Calculated properties

Calculations on the Y-Zn-Sn compound YZnSn<sub>2</sub> (P4/nmm) ((001) in-plane biaxial strain of +1%) with r2SCAN meta-GGA yield a computed band-gap energy of 0.00 eV.
Calculations on the calcium aluminum germanide CaAl<sub>2</sub>Ge<sub>2</sub> (P-3m1) with HSE06 hybrid DFT yield a computed band-gap energy of 0.00 eV.
Calculations on Rb<sub>2</sub>LiAsF<sub>6</sub> (Fm-3m) with evGW0@r2SCAN yield a computed band-gap energy of 7.74 eV.
With GW (G0W0@HSE06), we obtain for CaSbO<sub>2</sub>Cl (P2<sub>1</sub>/m) a computed band-gap energy of 5.44 eV.
As measured, LiInSe2 (Pna21) has a band gap of 2.83 eV (298 K). Calculations on chalcopyrite lithium selenoindate with HSE06 hybrid DFT yield a computed band-gap energy of 2.59 eV.
With r2SCAN meta-GGA, we obtain for tetragonal strontium molybdate(VI) ((100) in-plane biaxial strain of +4.5%) a computed band-gap energy of 4.13 eV.
Calculations on Sc<sub>4</sub>PAsBi<sub>2</sub> (P2/m) (at 0.5 gigapascals) with HSEsol+SOC yield a computed band-gap energy of 0.00 eV.
Experiment gives unstrained Ag2CdGeS4 (Pna21) a band gap of 2.32 eV (UV/vis/NIR diffuse reflectance). Calculations on Ag<sub>2</sub>CdGeS<sub>4</sub> (I-4) (under biaxial strain of +2.25% in the (001) plane, other dimensions fixed) with SCAN yield a computed band-gap energy of 1.08 eV.
Calculations on BiP3 (R3) with HSE06 hybrid DFT yield a computed band-gap energy of 1.13 eV.
Calculations on the Ta-Nb-Mo-Pd compound TaNbMoPd (F-43m) with MS2 yield a computed band-gap energy of 0.00 eV.
Calculations on CdZn<sub>2</sub>S<sub>2</sub>Se (I-4m2) (at 1 gigapascals) with DFT (PBEsol) yield a computed band-gap energy of 1.29 eV.
With r2SCAN+D4, we obtain for BiSb<sub>3</sub>P<sub>4</sub>Se<sub>4</sub> (P1) a computed band-gap energy of 0.98 eV.
Calculations on the barium calcium telluride BaCa<sub>3</sub>Te<sub>4</sub> (P4/mmm) with DFT (PBEsol) yield a computed band-gap energy of 1.30 eV.
In the lab, MoSe2 (3-layer polytype, R3m) shows an optical gap of 1.4 eV (nanostructure, 2 layers, 4 K, photoluminescence). Calculations on 3R-MoSe2 (R3m) (-1.6% uniaxial strain along [0001]) with HSE06+D3(BJ) yield a computed band-gap energy of 1.30 eV.
Calculations on the Fe-Zn-Cu compound FeZn<sub>2</sub>Cu (P4/mmm) with r2SCAN meta-GGA yield a computed band-gap energy of 0.00 eV.
With DFT-LDA, we obtain for YCuZnAl2 (I4mm) a computed band-gap energy of 0.00 eV.